{"formula": "(11-20) indium(III) nitride surface", "case": "film thickness 7.0 Å", "xc": "LDA", "valence band maximum below the vacuum level [eV]": 5.6}
{"formula": "MoSSe", "sg": "P-3m1", "case": "atomically thin sheet, 2 monolayers", "xc": "r2SCAN+rVV10", "valence band maximum below the vacuum level [eV]": 6.0}
{"formula": "(1 0 0) ordered Mg0.2Cd0.2Zn0.6Se surface", "sg": "Imm2", "case": "film thickness 6.1 Å", "xc": "GGA-PBEsol", "valence band maximum below the vacuum level [eV]": 5.6}
{"formula": "Ta2O5", "sg": "Cmmm", "case": "(010) surface, 13.0 Å film", "xc": "revPBE", "valence band maximum below the vacuum level [eV]": 5.4}
{"formula": "(11-20) zinc germanium nitride surface", "sg": "R3m", "case": "film thickness 9.7 Å", "xc": "GGA-PBE", "valence band maximum below the vacuum level [eV]": 5.4}
{"formula": "(1 0 0) KLaO6Ti2 surface", "sg": "I-42m", "case": "film thickness 10.9 Å", "xc": "PBE0", "valence band maximum below the vacuum level [eV]": 7.6}
{"formula": "AgReO4", "sg": "I41/a", "case": "(001) surface, 8.5 Å film", "xc": "GGA-PBEsol", "valence band maximum below the vacuum level [eV]": 7.1}
{"formula": "Te", "case": "(0001) film, about 12 Å thick", "xc": "r2SCAN+D3(BJ)", "valence band maximum below the vacuum level [eV]": 5.4}
{"formula": "(11-20) ordered Mg0.5Zn0.5S0.5Se0.5 surface", "sg": "P3m1", "case": "film thickness 4.1 Å", "xc": "HSE06@PBE", "valence band maximum below the vacuum level [eV]": 7.1}
{"formula": "Hg6O7Si2", "case": "Zn atom occupying a Hg lattice site (ZnHg) (site 2 of 2) in a sheet, 8.33% Zn substitution", "xc": "GGA-PBE", "valence band maximum below the vacuum level [eV]": 5.6}
{"formula": "ordered WSe1.5S0.5", "sg": "Cm", "case": "atomically thin sheet, 2 monolayers", "xc": "vdW-DF", "remark": "doubtful", "valence band maximum below the vacuum level [eV]": 5.3}
{"formula": "(0 1 0) AlAs3GaIn3N2 surface", "sg": "Cm", "case": "film thickness 7.8 Å", "xc": "HSE03", "valence band maximum below the vacuum level [eV]": 5.3}
{"formula": "VAsBr", "sg": "P3m1", "case": "sheet, 1 layer", "xc": "MS2", "remark": "doubtful", "valence band maximum below the vacuum level [eV]": 4.6}
{"formula": "tin(IV) selenide", "case": "Zr atom occupying a Sn lattice site (ZrSn) in a sheet, substituted fraction x = 1/12", "xc": "GGA-PBEsol", "valence band maximum below the vacuum level [eV]": 6.0}
{"formula": "(11-20) ordered Cd0.5Hg0.5Se surface", "sg": "P3m1", "case": "film thickness 8.8 Å", "xc": "r²SCAN", "valence band maximum below the vacuum level [eV]": 5.9}
{"formula": "BiGeSbTe4", "case": "neutral vacant Te site (VTe) (next to 3 Bi and 3 Ge) in a sheet, 28-atom simulation cell", "xc": "PBE0@PBE", "remark": "doubtful: the step to a band edge, which was taken from another method's bands, may not hold here", "valence band maximum below the vacuum level [eV]": 5.5}
{"formula": "GeSc2Te4", "sg": "I-4m2", "case": "(100) surface, 5.9 Å film", "xc": "GGA-PBE", "valence band maximum below the vacuum level [eV]": 5.0}
{"formula": "ordered GeS0.5Se0.5", "sg": "P21/m", "case": "atomically thin sheet, 2 monolayers", "xc": "LDA", "valence band maximum below the vacuum level [eV]": 5.1, "experimental value": "GeS0.5Se0.5 (alloy, Pnma): ionisation energy 5.6 eV (XPS)"}
{"formula": "Zr2O2STe", "sg": "P21", "case": "(100) surface, 5.8 Å film", "xc": "LDA", "valence band maximum below the vacuum level [eV]": 5.3}
{"formula": "(11-20) ordered AlP0.5As0.5 surface", "sg": "R3m", "case": "film thickness 5.9 Å", "xc": "r2SCAN+D4", "valence band maximum below the vacuum level [eV]": 5.7}
{"formula": "PbBrI", "sg": "R3m", "case": "sheet, 3 layers", "xc": "vdW-DF-cx", "remark": "doubtful", "valence band maximum below the vacuum level [eV]": 6.3}
{"formula": "Hf3SSe5", "sg": "Cm", "case": "sheet, 2 layers", "xc": "PBE+D3(BJ)", "valence band maximum below the vacuum level [eV]": 5.5}
{"formula": "(0 0 1) rocksalt lutetium mononitride surface", "case": "film thickness 9.5 Å", "xc": "GGA-PBE", "valence band maximum below the vacuum level [eV]": 3.3}
{"formula": "BiS3Sb3Te3", "sg": "Cm", "case": "atomically thin sheet, 1L", "xc": "r2SCAN+D3(BJ)", "remark": "doubtful", "valence band maximum below the vacuum level [eV]": 5.5}